Computed values

According to HSE06, trigonal InGaSSe (P3m1) has a computed VBM–CBM gap of 1.53 eV.

According to PBEsol, monoclinic Sn₃GeO₄ (C2/m) (+3% uniaxial strain parallel to [001]) has a computed VBM–CBM gap of 0.23 eV.

At the HSE06 level, monoclinic Cu₂PbO₂ (C2/c) shows a computed VBM–CBM gap of 1.58 eV. In experiments on it, the band gap is 1.7 eV (powder, optical measurement).

At the HSE06@PBE level, tetragonal AgInS₂ (I4̄2d) (with the lattice vectors of AgGaS₂) shows a computed VBM–CBM gap of 1.57 eV. In experiments on unstrained AgInS2 (chalcopyrite, I-42d), the band gap is 1.9 eV.

According to PBE, monoclinic Ti₂RuSeS₂ (C2) has a computed VBM–CBM gap of 0.00 eV.

At the PBE0@PBE level, orthorhombic K₂HfWF₁₂ (Cmmm) shows a computed VBM–CBM gap of 5.44 eV.

According to PBE, hexagonal CuAl₃ (P6₃/mmc) (with the lattice vectors of IrAl₃) has a computed VBM–CBM gap of 0.00 eV.

According to r²SCAN, tetragonal GeSn₄S₂Te₃ (I4mm) (under 1.5 GPa pressure) has a computed VBM–CBM gap of 0.00 eV.

At the HSE06@PBE level, beta-Si₃N₄ (+2.25% shear, axes [112̄0] and [11̄00]) shows a computed VBM–CBM gap of 5.71 eV. Experimentally, unstrained Si3N4 (amorphous) has a band gap of 5.0 eV (approximate value).

At the HSE06@PBE level, monoclinic Cd₃HgTe₄ (Cm) (biaxial ε∥ = -1.5%, (010) plane) shows a computed VBM–CBM gap of 1.03 eV. In experiments on Cd0.75Hg0.25Te (alloy, F-43m), the optical gap is 1.03 eV (film, electrodeposited, annealed at 300 C, optical absorption).

At the revPBE+D3(BJ) level, monoclinic ZnCdSSe (Pm) shows a computed VBM–CBM gap of 1.02 eV. As measured, Cd0.5Zn0.5S0.5Se0.5 (wurtzite, P63mc) has a band gap of 2.45 eV (film, 300 K, optical transmission).

At the PBEsol level, monoclinic Pt₆STe₅ (Cm) (+1.8% shear, axes [100] and [010]) shows a computed VBM–CBM gap of 0.00 eV.

At the PBEsol level, orthorhombic RuCo₂Ni₃Si₃ (Amm2) (with the lattice vectors of RuPd₂Ni₃Si₃) shows a computed VBM–CBM gap of 0.00 eV.

According to LAK, α-ThSi2-type LaSi₂ (I4₁/amd) has a computed VBM–CBM gap of 0.00 eV. Measurements on it find a band gap of 0 eV (a metal, no gap).

According to rVV10, cubic W₃Al (Pm3̄n) has a computed VBM–CBM gap of 0.00 eV.

According to B3LYP, K2NiF4-type Sr₂SnO₄ (I4/mmm) (biaxial ε∥ = -2%, (100) plane) has a computed VBM–CBM gap of 5.20 eV. When unstrained Sr2SnO4 (Cmce) is measured, the optical gap is 4.6 eV (roughly, at an unstated temperature, by optical absorption).

At the HSE06@PBE level, tetragonal SiGe (I4̄m2) (+1% uniaxial strain parallel to [110]) shows a computed VBM–CBM gap of 0.97 eV. Experimentally, Si0.5Ge0.5 (alloy, amorphous) has an optical gap of 1.43 eV (film, hydrogenated a-Si,Ge:H, about 50 at.% Ge, magnetron sputtered, Tauc plot).

At the TPSS level, monoclinic MnSSe (P2/m) shows a computed VBM–CBM gap of 0.00 eV.

At the PBEsol level, a two-dimensional crystal of HfSSe shows a computed VBM–CBM gap of 0.75 eV.

According to LDA, trigonal Ge₂VBiS₅ (P3m1) (under 1.5 GPa pressure) has a computed VBM–CBM gap of 0.00 eV.

According to GW (G0W0@LDA), zinc-blende AlAs (F-43m) (-1% biaxial strain in the (001) plane) has a computed VBM–CBM gap of 1.87 eV. Measurements on unstrained AlAs (F-43m) find a band gap of 2.16 eV (approximate).

According to HSE06@PBE, a two-dimensional crystal of As₂S₃ (-1% in-plane uniaxial strain perpendicular to the shortest lattice vector) has a computed VBM–CBM gap of 3.10 eV.

According to PBEsol, orthorhombic Li₄Mn₄PAs₃ (Amm2) has a computed VBM–CBM gap of 0.00 eV.

According to HSE06, alpha-quartz SiO₂ (P3₂21) has a computed VBM–CBM gap of 7.61 eV. As measured, it has a band gap of 9.0 eV (quartz, approximate).

According to PBE, tetragonal HgMnTe₂ (P4̄m2) (biaxial ε∥ = -1.5%, (001) plane) has a computed VBM–CBM gap of 0.72 eV.

At the HSE06@PBE level, Sr4PtO6 (R-3c) shows a computed VBM–CBM gap of 3.96 eV.

According to BLYP, AlBN2 (P3m1) (+2.4% uniaxial strain along [0001], other dimensions held) has a computed VBM–CBM gap of 4.26 eV.

At the HSE06@PBE level, trigonal BaZnO₂ (P3m1) (under 0.5 GPa pressure) shows a computed VBM–CBM gap of 2.47 eV.

According to r²SCAN, orthorhombic MgHgSeTe (Pmm2) has a computed VBM–CBM gap of 0.89 eV.

According to PBEsol0, orthorhombic Ba₂TiSnO₆ (Pmm2) (biaxial ε∥ = +2%, (001) plane) has a computed VBM–CBM gap of 3.60 eV.

At the PBE+D2 level, hexagonal TiO₂ (P6₂22) shows a computed VBM–CBM gap of 3.36 eV. As measured, TiO2 (phase not stated) has a band gap of 3.2 eV (pure).

According to PBE, orthorhombic Sn₃HfF₁₀ (Pmmm) has a computed VBM–CBM gap of 2.21 eV.